DFT results

Task: estimate the HSE06 hybrid DFT result for TlLaSe2 (R-3m).
Answer: calculated lowest direct bandgap 2.72 eV and calculated band gap with SOC 2.17 eV

When V (Im-3m) is measured, the cohesive energy is 5.31 eV per atom (tabulated as surface binding energy, taken equal to cohesive energy). When V (bc cubic, Im-3m) is measured, the density is 6 g/cm³ (293 K).
Q: What does r²SCAN+rVV10 give for vanadium (V) (Pm-3n)?
A: The calculated density is 6.31 g/cc, the ΔE vs. competing phases is 43 meV per atom, the cohesive energy (E_coh) is 4.89 eV/atom and the total DOS at the Fermi energy is 0.76 per eV per atom.

Q: What does r2SCAN meta-GGA give for fergusonite LuNbO4 (C2/c)?
A: The calculated density is 7.75 g/cc, the ΔE vs. competing phases is -105 meV per atom and the cohesive energy (E_coh) is 7.11 eV/atom.

Task: estimate the r2SCAN meta-GGA result for the (0001) surface of ZrAl4C4 (P-3m1).
Answer: E_surf 1.18 J m-2

Q: What does Meep, on r²SCAN with the gap of HSE06 give for NaCa3RuO6 (R-3c)?
A: The ER of the wire-grid polarizer (WGP) at 365 nm is 4.4 dB and the WGP transmission T (λ = 365 nm) is 83 %.

Task: estimate the phonons at Γ and the response to a field (r²SCAN) result for silver zinc tin sulfide (Ag2ZnSnS4) (I-42m).
Answer: static dielectric constant used in AMSET 9.8 and effective polar optical phonon energy 34 meV

Task: estimate the HSEsol result for ZnTaO3 (P-1).
Answer: calculated electronic band gap 2.59 eV

Q: What does HSE06 hybrid DFT give for AgZnGaTe3 (C222_1)?
A: The calculated electronic band gap is 1.46 eV.

Task: estimate the r²SCAN+rVV10 result for barium superoxide (Ba(O2)2) (C2/c).
Answer: max. atomic moment 0.42 μB, magnetisation μ_0M 0.33 T, modulus of the electron spin polarization P(E_F) 100 % and energetic preference for ferromagnetism over the lowest-lying alternative ordering 8 meV per magnetic atom

When BaS3 (P-421m) is measured, the optical gap is 2.6 eV (give or take 0.1, at room temperature, from a Tauc plot of transmittance, on a polycrystalline film).
Q: What does HSE06 hybrid DFT give for barium trisulfide (BaS3) (P-42_1m)?
A: The calculated lowest direct bandgap is 2.48 eV.

Task: estimate the r2SCAN meta-GGA result for SrZn2O3 (Pmn21).
Answer: clamped-ion dielectric permittivity ε(∞) 3.96, lowest zone-centre optical mode frequency 69 cm⁻¹, highest phonon frequency at Γ with the non-analytical term correction 621 cm⁻¹, average polar-mode frequency ⟨ω⟩ 239 cm⁻¹ and lowest principal value of static ε_r 9.47

Q: What does BSE on r²SCAN give for potassium lanthanum sulfide (KLaS2) (R-3m)?
A: The S K-edge XLD is 0.10 Mb and the Bethe-Salpeter exciton binding energy E_b of the first S 1s absorption peak is -2.5 eV.

Q: What does HSE06 hybrid DFT give for BeZnSi2As4 (I-4)?
A: The calculated lowest direct bandgap is 1.76 eV.

Task: estimate the r2SCAN meta-GGA result for CaSc4O6 (Cmcm).
Answer: heat of formation -3.47 eV/atom

Q: What does Meep, on r²SCAN give for Ca3UN4 (I4/mmm) (gap: own, wavelength: 532, pitch: 239, height: 266)?
A: The efficiency of one zone of a flat lens at a wavelength of 532 nm is 10.8 %.

Q: What does r²SCAN+rVV10 give for a (01-12) slab of Pd20Te7 (R-3)?
A: The work function φ is 4.80 eV.